crystal, symmetry, system, experiment, method, remark, result
As2KMg2Rb, P4mm, -, -, PBEsol+D3(BJ), -, hole mass (harmonic mean over directions) 0.581 m_e
BaP2S8Ti, P-3, (0001) plane strained biaxially by +4.5%, -, r²SCAN+D3(BJ)-ATM, doubtful, mean electronic relative permittivity 8.629; long-wavelength refractive index (mean over directions) 2.938
Ga2LiRbS4, I-4, -, -, PET-OMAD-S (machine-learned potential), -, bulk modulus 32 GPa
Pd3Al2, I4/mmm, -, -, PET-OMAD-S (machine-learned potential), -, elastic constant C44 76.95 GPa; Poisson's ratio (Hill average) 0.396
pyrite-type O2Sn, -, "uniaxial ε_[111] = +1%, ε_⊥ = 0", -, rigid-ion Morse (force field), -, "energy relative to the unstrained cell 1.315 meV/atom; uniaxial stress, positive in tension 3.771 GPa"
Cs2AgRhCl6, P-3m1, -1% biaxial strain in the (10-10) plane, -, PBEsol, without LO-TO splitting, top optical phonon 313 cm⁻¹
CuPSiTi, P4/nmm, -, -, HSE06, -, calculated band gap 0.00 eV
In4GaP4As, Imm2, -, -, PBEsol, -, calculated band gap 0.42 eV
AsGa3InP3, R3m, (0001) plane strained biaxially by -1.5%, -, GW (G0W0@HSE06), -, calculated smallest direct gap 1.471 eV
CaCu2SiTe4, I-42m, -, -, LDA, -, volume 28.4 Å³ per atom
BeTe, P42/mnm, -, -, r²SCAN, -, static permittivity 7.9
monoclinic SiAs, C2/m, at 6 GPa, -, r²SCAN+D3(BJ), -, lowest optical phonon at the zone centre (negative if imaginary) 69.38 cm⁻¹
tetragonal BaO2, -, -, "highest zone-centre phonon 843 cm⁻¹ (powder, Raman)", PBEsol, without LO-TO splitting, top optical phonon 919 cm⁻¹
AgZn2Zr3, P4/mmm, (001) plane strained biaxially by +1.6%, -, PBEsol, -, lowest optical phonon at the zone centre (negative if imaginary) 82.17 cm⁻¹
HKSn, Ama2, -3% biaxial (001) strain at constant perpendicular cell length, -, HSE06, -, lowest optical phonon at the zone centre (negative if imaginary) -31.00 cm⁻¹
GaAl4N2P3, I-4m2, +1.6% biaxial strain in the (001) plane, -, LDA, -, "energy relative to the unstrained cell 3.713 meV/atom; mean in-plane stress, positive in tension 2.444 GPa"
CoH6Sc, R-3m, -, -, PBEsol, -, shear modulus (Hill average) 55.95 GPa; Young's modulus (Hill average) 141.4 GPa; elastic constant C11 203.9 GPa; elastic constant C12 59.88 GPa; elastic constant C13 53.84 GPa
Pb6SSe5, C2/m, (100) plane strained biaxially by -0.5%, -, PBEsol, without LO-TO splitting, top optical phonon 169 cm⁻¹
In7N3Sb4, R3, -, -, PET-OMAD-S (machine-learned potential), -, lowest optical phonon at the zone centre (negative if imaginary) 38.48 cm⁻¹
B2BaRh3, P6/mmm, -, -, PBEsol, -, density of states within about 0.2 eV of the Fermi level 0.304 states/eV per atom; shear modulus (Hill average) 100.9 GPa; Young's modulus (Hill average) 258.2 GPa; elastic constant C11 333.2 GPa; elastic constant C12 130.2 GPa; elastic constant C13 108.1 GPa
Mg2Zn4Se3S2Te, P1, -, -, PET-MAD-S 1.6 (machine-learned potential), -, bulk modulus 57 GPa
B2CrV, Amm2, -, -, PBEsol, -, volume 8.5 Å³ per atom
ZrRhPdAl, F-43m, -, -, mBEEF, -, energy of formation -1.00 eV per atom
CdNi6Ti, P4/mmm, -, -, r²SCAN, -, energy of formation -0.17 eV per atom
Cu2InMg, Fm-3m, -, -, mBEEF, -, volume 15.5 Å³ per atom
CaP2Zn2, P-3m1, -, -, PBEsol, -, mean electron mass 0.32 electron masses
Li6LuSb4Y, C2/m, -, -, HSE06, -, calculated smallest direct gap 0.173 eV
Al4AsP2Sb, Amm2, (001) plane strained biaxially by -1.5%, -, r²SCAN, -, volume 22.8 Å³ per atom
Be4CdHgS6, P3m1, -, -, LDA, -, energy of formation -0.82 eV per atom
TaGa2Al, I-4m2, -, -, HSE03+SOC, -, density of states within about 0.2 eV of the Fermi level 0.098 states/eV per atom
SeSr2Te, P4/mmm, -, -, r²SCAN, without LO-TO splitting, top optical phonon 152 cm⁻¹
As2Cs2Ga2O, C2/m, +2.25% [100]/[010] shear strain, -, r²SCAN, without LO-TO splitting, top optical phonon 639 cm⁻¹